Formula	Symmetry	experiment	Theory	Result
TlTaBr6	I-4, No. 82	-	HSE06 hybrid DFT	computed least direct gap 2.88 eV
LiYF4	I41/a	volume 11.93 Å³/atom (diffraction)	GGA-PBE	volume 12.3 Å³/atom
(NH4)2B4O7·H2O	Fdd2, No. 43	-	an optimally tuned hybrid (PBE-based)	computed excess of the least direct gap over the band gap, by the optimally tuned hybrid 0.00 eV; tuned share of exact exchange at short range 36.7 %; spread of the Wannier function that it's tuned on 0.84 Å²
KNaCd2Bi2	Amm2	-	r2SCAN meta-GGA	computed band gap 0.00 eV
(SeO2)(Cl2)2	Fdd2	-	r2SCAN+D4	density 2.51 g/cm³; energy above competing phases 116 meV/atom
LiVTc2O6	R3, No. 146	-	r2SCAN+U	energy above competing phases 43 meV/atom
BeAl3SiN5	P1, No. 1	-	r2SCAN meta-GGA	formation energy -1.51 eV/atom
CdTi2SnO6	R-3, No. 148	-	r2SCAN meta-GGA	magnetic moment 0.00 μB/atom
Na2ZnS2	Ibam	-	r2SCANh	formation energy -1.20 eV/atom
Sr3SiO	Pnma, No. 62	-	GGA-PBE	density 3.91 g/cm³; energy above competing phases -10 meV/atom; cohesive energy 3.82 eV/atom
Bi2UO6	P-3m1, No. 164	-	r2SCAN+rVV10	density 10.10 g/cm³; energy above competing phases 47 meV/atom; cohesive energy 5.36 eV/atom
AuSeBr	P21/c, No. 14	-	r2SCAN+D4	exfoliation energy 11.7 meV/Å²; depth of a free layer's lowest empty level below the vacuum's 6.11 eV
Fe6Zn2C	Fm-3m, No. 225	-	r2SCAN meta-GGA	formation energy 0.07 eV/atom
Li4SbS2I3	P21	-	r2SCAN+D4	volume 25.4 Å³/atom
cubic BaF2	-	band gap 10.6 eV	DD-r2SCANH with spin-orbit coupling	computed band gap 11.74 eV
Sb2(NH3)NH2Cl11	P1, No. 1	-	r2SCAN+D3	magnetic moment 0.00 μB/atom